DFT (r2SCAN) predicts that the neutral point defect Vac_Ta (site 1 of 3) in Ta5ZrC6 [#164] (36-atom cell) has a mean outward shift of the defect site's first shell of neighbours of 0.076 Å and a largest shift of a host atom of 0.098 Å.
DFT (PBE) predicts that the (110) NiRuHf2 surface [#225] (11.4 Å film) (remark: doubtful) has a density of states within about 0.2 eV of the Fermi level of 0.739 states/eV per atom.
DFT (LDA) gives S substituting for P (site 3 of 4) in TaNb2AsP2 [Cm] (1 in 12) a calculated gap between filled and empty levels of 0.000 eV.
DFT (PBEsol) predicts that ordered Mg0.4Hg0.4Zn0.2Te [#8] has a calculated band gap of 0.7 eV.
HSEsol predicts that the (010) Ge2BiSbTe5 surface [#8] (12.1 Å film) has a calculated smallest direct gap of 0.981 eV.
r2SCAN+D3(BJ) predicts that an atomically thin sheet of indium(II) telluride (InTe) [#194] (3 layers) has a calculated band gap of 1.1 eV. When InTe (P63/mmc) is measured, the band gap is 1.8 eV (film, 2 layers, scanning tunnelling spectroscopy).
PBE+D3(BJ) gives Si substituting for P in InVP2Br2 [P-6m2] (12.5% Si) a lattice constant a of 3.671 Å, a lattice constant c of 11.73 Å, a mean distance from the doped site to its 4 nearest neighbours of 2.459 Å and a change in volume per atom of -0.070 %.
MACE-MPA-0 (machine-learned potential) predicts that ordered In1.5Ga0.5S3 [#146] has a volume of 22 Å³ per atom.
PET-OMat-S (machine-learned potential) predicts that the point defect Sn_Bi in InGa2As2Bi [#156] (1 in 4) has a substitution energy of -0.3 eV.
DFT (PBEsol) predicts that thallium arsenic selenide (Tl3AsSe3) [#160] has a volume of 28 Å³ per atom. Measurements on it find a volume of 28.50 Å³/atom (diffraction).
HSE06@PBE gives the (100) surface of rutile GeO2 [P42/mnm] (8.9 Å film) an electron affinity of 5.9 eV.
r2SCAN+D3(BJ) gives the (11-20) ordered AlP0.25As0.5Sb0.25 surface [#156] (10.2 Å film) an ionization potential of 5.2 eV.
DFT (PBEsol) gives NbTiCa2O6 [#123] a density of states within about 0.4 eV of the Fermi level of 0.201 states/eV per atom.
DFT (LDA) predicts that the (100) ordered AlP0.8As0.2 surface [#82] (13.2 Å film) has an electron affinity of 4.6 eV.
DFT (PBE) gives the point defect W_Ta in alpha-ditantalum carbide [#164] (1 in 18) (remark: doubtful: it includes the strain energy of another functional's geometry) a substitution energy of 0.8 eV.
PBE+D3 predicts that BaSrAu4O8 [I-4] has an energy of mixing from BaAu2O4 and SrAu2O4 in the I41/a structure of 5.800 meV/atom.
DFT (PBEsol) predicts that an atomically thin sheet of AlB3P4 has a calculated band gap of 1.4 eV.
HSE06@PBE predicts that a (11-20)-oriented surface of bismuth antimonide (BiSb) [#160] (6.7 Å film) has an electron affinity of 4.2 eV.
DFT (r2SCAN) gives Nb substituting for W in HfTiW4 [F-43m] (6.25% Nb) a lattice constant a of 7.531 Å, a mean distance from the doped site to its 6 nearest neighbours of 2.682 Å and a change in volume per atom of 0.449 %.
hybrid DFT (HSE06) predicts that the point defect Sb_Zn (site 1 of 3) in ZnBeO2 [#156] (1 in 12) (remark: doubtful) has a net spin moment of the cell of 0.500 μB and a largest spin moment on one atom of 0.078 μB.
DFT (PBE) predicts that R8 germanium has a volume of 22 Å³ per atom. In the lab, Ge (Fd-3m) shows a volume of 22.63 Å³/atom (diffraction).
DFT (PBE) gives the (100) CuAl surface [#12] (17.3 Å film) a density of states within about 0.2 eV of the Fermi level of 0.319 states/eV per atom.
DFT (PBEsol) gives TiVC2 [P4/mmm] an elastic Debye temperature of 976.1 K.
PET-OMAD-S (machine-learned potential) predicts that KSi3P3 [#62] has a bulk modulus of 25 GPa.
PET-OMAD-S (machine-learned potential) predicts that the (010) IrWO4 surface [#65] (13.4 Å film) has a surface energy of 0.9 J/m².
DFT (PBE) predicts that the point defect As_Se (next to 3 Sn) in a sheet of Sn2TiSe6 (1 in 18) has a work function of 6.0 eV.
RPBE predicts that the (100) NbTiS4 surface [#65] (12.5 Å film) has a work function of 5.2 eV.
DFT (LDA) gives Co4Fe [#12] a net magnetic moment of 1.8 μB per atom. Experimentally, Fe0.2Co0.8 (alloy) has a saturation moment per atom of 1.95 μB.
HSE06@PBE predicts that a (010)-oriented surface of ditantalum pentoxide (Ta2O5) [#59] (6.5 Å film) has a calculated band gap of 3.8 eV. Experimentally, bulk Ta2O5 (phase not stated) has a band gap of 4.0 eV (approximate).
DFT (r2SCAN) gives the (100) ordered Zr0.5Ti0.5O2 surface [#51] (9.7 Å film) an electron affinity of 4.1 eV.
DFT (PBEsol) gives a sheet of ZrTiTe4 a lattice constant a of 3.750 Å, a lattice constant b of 6.514 Å, a mean distance to the nearest neighbour of 2.786 Å, a height between the outermost atoms of 3.649 Å and a mean distance from Te to its 3 nearest neighbours of 2.816 Å.
DFT (r2SCAN) gives the point defect P_Se in ordered CdSe0.5Te0.5 [#160] (1 in 7) a calculated widest gap near the Fermi level of 0.808 eV and a calculated gap between filled and empty levels of 0.000 eV.